{"formula": "AgSn2", "sg": "Fm-3m", "case": "in the IrSn2 lattice", "xc": "PET-OMat-S (machine-learned potential)", "remark": "without LO-TO splitting", "highest zone-center phonon [cm⁻¹]": 156}
{"formula": "YScInN3", "sg": "P3m1", "xc": "GW (G0W0 from LDA)", "calculated band gap [eV]": 2.2}
{"formula": "HfTa2NbC4", "sg": "Cm", "case": "biaxial ε∥ = -0.75%, (001) plane", "xc": "DFT-r2SCAN", "density of states within about 0.2 eV of the Fermi level [states/eV per atom]": 0.289, "energy relative to the unstrained cell [meV/atom]": 2.918, "mean in-plane stress, positive in tension [GPa]": -5.390}
{"formula": "Ni2Pt2GeSi3", "sg": "Pm", "xc": "DFT-PBE", "density [g/cm³]": 9.728, "mean distance to the nearest neighbour [Å]": 2.350, "lattice constant a [Å]": 5.472, "lattice constant b [Å]": 3.491, "lattice constant c [Å]": 5.938, "β of the conventional cell [°]": 90.36}
{"formula": "TaSi4C3Ge2", "sg": "R3m", "xc": "rev-vdW-DF2", "formation energy [eV per atom]": 0.1}
{"formula": "TiRu2Al", "sg": "P4/mmm", "case": "+1% [001] uniaxial strain", "xc": "DFT-PBEsol", "density of states within about 0.2 eV of the Fermi level [states/eV per atom]": 0.622, "mean Fermi velocity [10⁵ m/s]": 3.886, "energy relative to the unstrained cell [meV/atom]": 1.275, "uniaxial stress, positive in tension [GPa]": 3.079}
{"formula": "rutile SnO2", "sg": "P42/mnm", "case": "started as rutile", "xc": "DFT-PBE", "bulk modulus [GPa]": 172, "measured": "bulk modulus = 218 GPa (rutile, K' assumed 7)"}
{"formula": "PbSi4C3Ge2", "sg": "P3m1", "xc": "DFT-PBE", "density of states within about 0.2 eV of the Fermi level [states/eV per atom]": 0.169}
{"formula": "CuZr", "sg": "Pm-3m", "case": "+0.5% uniaxial strain along [110]", "xc": "DFT-r2SCAN", "density [g/cm³]": 7.447, "mean distance to the nearest neighbour [Å]": 2.816, "shortest distance from Zr to its first shell of neighbours [Å]": 2.816, "longest distance from Zr to its first shell of neighbours [Å]": 2.823, "mean transverse strain [%]": -0.206, "measured": "unstrained CuZr (amorphous, metallic glass): density = 7.33 g/cm³"}
{"formula": "Ti7Cr2Ni9", "sg": "P-3", "xc": "DFT-PBE", "largest spin moment on one atom [μB]": 2.260}
{"formula": "Ir3VO8", "sg": "Cmmm", "xc": "PET-OMat-S (machine-learned potential)", "lowest optical phonon at the zone centre (negative if imaginary) [cm⁻¹]": 165.1}
{"formula": "InS", "sg": "Fm-3m", "case": "in the InSe lattice", "xc": "WC", "calculated band gap [eV]": 0.0, "measured": "unstrained InS (orthorhombic, Pnnm): band gap = 2.07 eV (4.2 K)"}
{"formula": "CoAu2F8", "sg": "P21/c", "xc": "DFT-r2SCAN", "calculated gap between filled and empty bands at the mesh's k-points, which can be wider than the band gap (0 if under 0.1 eV) [eV]": 0.95}
{"formula": "ordered Hf0.5Ti0.5O2", "sg": "Pmmm", "case": "+0.75% [010] uniaxial strain", "xc": "PET-OMat-S (machine-learned potential)", "energy relative to the unstrained cell [meV/atom]": 0.753, "uniaxial stress, positive in tension [GPa]": 2.744}
{"formula": "ordered Cd0.75Zn0.25Te", "sg": "P-43m", "xc": "DFT-PBE", "lowest optical phonon at the zone centre (negative if imaginary) [cm⁻¹]": 31.63, "birefringence (extraordinary less ordinary index)": 0.000}
{"formula": "MnFe6Co", "sg": "P4/mmm", "case": "biaxial ε∥ = -1%, (001) plane", "xc": "DFT-PBE", "density of states within about 0.2 eV of the Fermi level [states/eV per atom]": 0.848, "spin polarisation near the Fermi level [%]": 27.16, "largest spin moment on one atom [μB]": 2.326, "energy relative to the unstrained cell [meV/atom]": 1.816, "mean in-plane stress, positive in tension [GPa]": -2.547}
{"formula": "Re2AgGa", "sg": "P4/mmm", "case": "at a pressure of 4 GPa", "xc": "DFT-r2SCAN", "lattice constant a [Å]": 2.969, "lattice constant c [Å]": 6.660, "density [g/cm³]": 15.55, "mean distance to the nearest neighbour [Å]": 2.623, "shortest distance from Ga to its first shell of neighbours [Å]": 2.561, "longest distance from Ga to its first shell of neighbours [Å]": 2.561}
{"formula": "TaNbW2Se8", "sg": "Pmm2", "case": "biaxial ε∥ = -3.6%, (010) plane", "xc": "r2SCAN+D3(BJ)", "lattice constant a [Å]": 3.251, "lattice constant b [Å]": 13.12, "lattice constant c [Å]": 5.647, "density [g/cm³]": 8.778, "mean distance to the nearest neighbour [Å]": 2.535, "shortest distance from Ta to its first shell of neighbours [Å]": 2.542}
{"formula": "RuIr", "sg": "Pm-3m", "xc": "TPSS", "magnetic moment [μB per atom]": 0.9}
{"formula": "Fe2Co3Pd3", "sg": "P4mm", "xc": "PET-OMat-S (machine-learned potential)", "volume [Å³ per atom]": 13}
{"formula": "18R-ZnS", "sg": "R3m", "case": "started as R3m (form 1)", "xc": "Stillinger-Weber (force field)", "volume [Å³ per atom]": 20, "measured": "ZnS (P63mc): volume = 19.81 Å³/atom (diffraction)"}
{"formula": "RbYCdN2", "sg": "Ima2", "xc": "DFT-PBEsol", "remark": "doubtful: the gap is so narrow that the bands may be inverted", "electron effective mass [electron masses]": 0.26}
{"formula": "Y2InN3", "sg": "P-3m1", "case": "at a pressure of 15 GPa", "xc": "DFT-PBEsol", "volume [Å³ per atom]": 13}
{"formula": "Co3PtGeSi3", "sg": "R3", "case": "biaxial ε∥ = -2.4%, (0001) plane", "xc": "PET-MAD-S 1.6 (machine-learned potential)", "volume [Å³ per atom]": 12}
{"formula": "Pb2WTeO8", "sg": "I-4", "case": "in the Ba2WTeO8 lattice", "xc": "DFT-PBE", "calculated band gap [eV]": 2.7}
{"formula": "PtPd2NiGe4", "sg": "Pm", "case": "-0.75% biaxial strain in the (001) plane", "xc": "RPBE", "density of states within about 0.2 eV of the Fermi level [states/eV per atom]": 0.339}
{"formula": "HfZr3Si4", "sg": "Pm", "xc": "DFT-PBEsol", "lattice constant a [Å]": 5.260, "lattice constant b [Å]": 3.767, "lattice constant c [Å]": 6.915, "density [g/cm³]": 6.840, "mean distance to the nearest neighbour [Å]": 2.582, "β of the conventional cell [°]": 90.09}
{"formula": "FeCoPdAu", "sg": "Pmmm", "case": "in the FeCoPdNi lattice", "xc": "BLYP", "magnetic moment [μB per atom]": 1.2}
{"formula": "In2SeS", "sg": "R3m", "case": "+0.75% uniaxial strain along [0001]", "xc": "r2SCAN+D3(BJ)", "calculated smallest direct gap [eV]": 0.927}
{"formula": "Sc2AlN3", "sg": "C2/m", "case": "-4.5% [100] uniaxial strain", "xc": "DFT (LDA)", "calculated smallest direct gap [eV]": 0.909}
{"formula": "Ru5Pt3", "sg": "P-6m2", "case": "+2% biaxial strain in the (0001) plane", "xc": "DFT-r2SCAN", "remark": "doubtful", "energy relative to the unstrained cell [meV/atom]": 18.38}
{"formula": "NiPt", "sg": "R-3m", "case": "at a pressure of 1.5 GPa", "xc": "DFT-PBEsol", "density of states within about 0.2 eV of the Fermi level [states/eV per atom]": 1.477, "mean Fermi velocity [10⁵ m/s]": 3.336, "spin polarisation near the Fermi level [%]": -62.84, "largest spin moment on one atom [μB]": 0.783, "measured": "Ni0.5Pt0.5 (alloy, Fm-3m) at ambient pressure: ordered moment = 0.28 μB (for Ni, magnetic diffuse neutron scattering)"}